Simulation summary

Within r²SCAN, FeNi2 (I4/mmm) is found to have a net magnetic moment μ of 1.41 μB/atom. In experiments on FeNi2 (alloy, Fm-3m), the saturation moment per atom is 1.444 μB (2 K, SQUID).